compound  space group  case  theory  remark  result  expt.
In₂CoNiSb₂ (indium cobalt nickel antimonide)  R3m  under biaxial strain of +1% in the (101̄0) plane, other dimensions fixed  DFT-PBEsol  without LO-TO splitting  top zone-centre optical mode 187 cm-1  -
MgIn₂P₂ (magnesium indium phosphide)  P6₃/mmc  -  SCAN+rVV10  -  ΔH_f -0.39 eV/atom  -
LiLuSiCO₆  R3  -  DFT-PBEsol  -  ΔH_f -2.39 eV/atom  -
BeHf  Cmcm  -  SCAN  -  ΔH_f -0.07 eV/atom  -
tetradymite Bi₂Te₂S  -  -  HSE06+D3(BJ)  -  calculated lowest direct bandgap 0.448 eV  band gap = 0.22 eV (polycrystal, from the Seebeck coefficient against temperature)
Zr2NbCo2  Immm  -  DFT-PBEsol  -  volume 16.4 Å³/atom  -
Hg₅SSe₄  R3m  -  optB86b-vdW  -  calculated band gap E_g 0.00 eV  -
Ca₂SSe  R3̄m  under uniaxial strain of -1.5% in the [0001] direction  DFT-r2SCAN  -  cell length a 4.133 Å; unit-cell parameter c 19.88 Å; density 3.239 g/cm^3; mean NN distance 2.889 Å; minimum distance from Ca to its nearest neighbors 2.872 Å; first-shell Ca bond distance (max.) 2.939 Å  -
Sr₂La₂NaLiS₂Se₄  Amm2  -  DFT-PBEsol  -  mean electronic dielectric constant ε_∞ 6.279; long-wavelength refractive index n_∞ averaged over polarisation directions 2.506  -
HgZnPb₂Bi₄ intermetallic  I4̄  -  PBEsol+D3(BJ)  -  calculated band gap E_g 0.00 eV  -
SrMg₂P₂O₈  P3̄  -  DFT-r2SCAN  -  volume 14.3 Å³/atom  -
Pd₂Cu₂Sn intermetallic  I4mm  -  DFT-r2SCAN  -  volume 14.9 Å³/atom  -
NaAcPb2Se4  I4/mmm  -  DFT-PBEsol  without LO-TO splitting  top zone-centre optical mode 151 cm-1  -
Cu₅In intermetallic  C2/m  (001)-plane biaxial strain: -3%  DFT-HSE06  -  volume 13.1 Å³/atom  -
LuScS₂F₂  Imma  -  MVS  -  electron effective mass 0.48 m_0  -
Ba₄Li₃AgAs₄ (barium lithium silver arsenide)  Imm2  -  PET-OMat-S+D3(BJ) (machine-learned potential)  -  frequency of the lowest Γ-point optical mode (negative values denote imaginary frequencies) 65.97 cm-1  -
PtAg3  P63/mmc  -  DFT-r2SCAN  -  electronic density of states near the Fermi level (within about 0.2 eV) 0.269 states/eV per atom  -
half-Heusler MgPtSb  F-43m  -  DFT-r2SCAN  -  cell length a 6.293 Å; density 9.091 g/cm^3; mean NN distance 2.725 Å; minimum distance from Sb to its nearest neighbors 2.725 Å; first-shell Sb bond distance (max.) 2.725 Å  a = 6.263 Å (filled zincblende type)
PbSnSSe  P2/m  under uniaxial strain of -1.5% in the [100] direction  PET-OMat-S (machine-learned potential)  -  volume 27.4 Å³/atom  -
NaLiIn₂Te₄ (sodium lithium indium telluride)  I4̄  -  DFT-PBEsol  -  ΔH_f -0.54 eV/atom  -
antiperovskite Ti₃AlC  -  -  PBEsol+DMFT  -  largest long-lived d-shell local moment in the paramagnetic state 0.119 μ_B; max. d-shell μ_inst 1.602 μ_B; quasiparticle mass renormalisation 1.180  -
Nb₂FePtSn₂ intermetallic  I4̄2d  -  DFT-HSE06  -  volume 18.6 Å³/atom  -
PbBrI  R-3m  +2% biaxial strain in the (0001) plane, other dimensions held  HSE06+D3  -  calculated band gap E_g 2.89 eV  -
AgHS  Aem2  -  evGW0@PBEsol  -  calculated band gap E_g 3.26 eV  -
ScIn₂N₃ (scandium indium nitride)  P3m1  (0001)-plane biaxial strain: -1%  PET-MAD-S 1.6 (machine-learned potential)  -  volume 15.1 Å³/atom  -
HfSeS  P2/m  -  r2SCAN+D3(BJ)  -  highest phonon frequency at q = 0 for the cell used in the calculation 315.8 cm-1; HfS₂–HfSe₂ mixing energy (P3̄m1 endmembers as reference) 3.554 meV atom⁻¹  -
InAuNiSn intermetallic  P3m1  (112̄0)-plane biaxial strain: +1.5%  HSEsol+SOC  doubtful  ΔE vs. the undeformed cell 3.479 meV atom⁻¹  -
InAl₂NP₂  Imm2  -  PET-MAD-S 1.6 (machine-learned potential)  -  K_0 97 GPa  -
KPbTlBr₆ (potassium lead thallium bromide)  P312  -  DFT-r2SCAN  doubtful  directional harmonic mean hole mass ⟨1/m_h*⟩⁻¹ 3.625 m_0  -
LaPt₂Cd₂ intermetallic  I4/mmm  in the LaPt₂Sn₂ lattice  r2SCAN+SOC  -  electronic density of states near the Fermi level (within about 0.2 eV) 0.631 states/eV per atom  -
CaRhNiSi2  I-4m2  -  HSEsol  without LO-TO splitting  top zone-centre optical mode 409 cm-1  -
Mg₃MoP₄ (magnesium molybdenum phosphide)  Pmn2₁  uniaxial [100] strain of +1%, laterally clamped  DFT-r2SCAN  without LO-TO splitting  top zone-centre optical mode 423 cm-1  -